Calculated properties

- Y2Pd2Cu3 (100) surface in C2/m, 13.3 Å slab: SG4 (remark: doubtful: it includes the strain energy of another functional's geometry) surface energy γ 1.4 J/m^2
- PdTeI (001) surface in P42/mmc, 11.2 Å slab: DFT-HSE06 calculated energy band gap 0.3 eV
- AuIn2 in I4/mcm: DFT-PBEsol density 10.93 g/cc, nearest-neighbor distance averaged over all atoms 2.900 Å, avg. distance from Au to its 10 NNs 2.912 Å [observed: AuIn2 (Fm-3m): density 10.3 g/cm³]
- TiNb3Mo4 in Pmmm, vanadium at the Nb position (site 1 of 2), on 1 of 12 sublattice sites: PET-OMat-S (machine-learned potential) ΔE_sub 0.2 eV
- TaRu6Al5 in C2/m, Ni_{Ru} (next to 7 Al, 6 Ru and 1 Ta), on 1 of 18 sublattice sites: DFT-HSE06 (remark: doubtful: it includes the strain energy of another functional's geometry) ΔE_sub -0.3 eV
- Zn8S3Se3Te2 in P3m1, As substituting for Te (site 1 of 2), 1 in 6: r2SCAN+D3(BJ)-ATM ΔE_sub 0.8 eV
- Hf12CoPt3 in Fm-3: BEEF-vdW formation energy from the elements -0.3 eV per atom
- PdAu2 (11-20) surface in R-3m, 5.7 Å slab: DFT-HSE06 calculated energy band gap 0.0 eV
- WPt2 in Cmcm: MVS average DOS within approximately ±0.2 eV of the Fermi level 0.400 states/eV per atom
- chalcopyrite copper gallium diselenide, Ga_{i} (q = 0), 32-atom supercell, elemental reference states: DFT (LDA) (remark: doubtful: it includes the strain energy of another functional's geometry) ΔE_f 2.2 eV
- tantalum pentoxide in Cmmm, F_{O} (site 2 of 3), doped with 5% fluorine: DFT-PBEsol a-axis lattice constant 3.845 Å, lattice constant b 12.98 Å, unit cell dimension c 3.885 Å, ⟨d⟩ from the doped site to its 2 NNs 2.028 Å, volumetric strain based on volume per atom 0.367 %
- MoCoNi2 in Cmcm: PBEsol+DMFT calculated energy band gap 0.0 eV
- Ta2CN in P-6m2: DFT-r2SCAN average DOS within approximately ±0.2 eV of the Fermi level 0.502 states/eV per atom
- Mn2Fe2Ni3 in I4mm, Pt_{Ni} (next to 4 Fe, 4 Mn and 4 Ni), doped with 16.7% platinum: TASK average DOS within approximately ±0.4 eV of the Fermi level 0.756 states/eV per atom, spin polarisation in the vicinity of the Fermi level -51.43 %, total spin moment per cell 28.77 μB, largest atomic spin magnetic moment 3.477 μB
- MoO2Cl2 in Cc, sheet, 1 layer: HISS electron affinity 5.9 eV
- CoSn4 in P4/nbm, (101) surface, 8.3 Å film: DFT-r2SCAN average DOS within approximately ±0.2 eV of the Fermi level 0.535 states/eV per atom
- Si5C7 in Pmm2: DFT-r2SCAN a-axis lattice constant 2.934 Å, lattice constant b 3.008 Å, unit cell dimension c 13.32 Å
- GaAlS3 in Cmc21: PET-OMat-S+D3(BJ) (machine-learned potential) B_0 42 GPa
- 3R beta-CuCNS in R3m, Ni_{Cu}, on 1 of 8 sublattice sites: DFT-HSE06 calculated maximum gap around the Fermi energy 1.910 eV, calculated E_LUMO − E_HOMO 0.000 eV, total spin moment per cell 1 μB, largest atomic spin magnetic moment 0.850 μB [observed: undoped CuCNS (beta, hexagonal (rhombohedral), R3m): band gap 3.6 eV (powder, UV-visible absorption)]
- Nb4Pt5Sn5 in P1, Al_{Pt} (7-fold site), on 1 of 10 sublattice sites: SOGGA11 calculated maximum gap around the Fermi energy 0.489 eV, calculated E_LUMO − E_HOMO 0.000 eV
- InAu2Sb in R-3m: PBEsol+D3(BJ) average DOS within approximately ±0.2 eV of the Fermi level 0.453 states/eV per atom, mean Fermi speed 10.80 10⁵ m/s
- ordered InP0.75As0.25 in I212121, V_{In} (q = 0) (next to 1 As and 3 P), 32 atoms/cell: DFT-r2SCAN calculated maximum gap around the Fermi energy 0.742 eV, calculated E_LUMO − E_HOMO 0.000 eV
- CoNi6Sb in P4/mmm, Ni_{Co} (q = 0), 32-atom supercell, elemental reference states: DFT-r2SCAN ΔE_f 0.0 eV
- Co2NiGa3 (110) surface in P4/mmm, 3.9 Å slab: r2SCAN+rVV10 net magnetic moment μ 0.6 μB/atom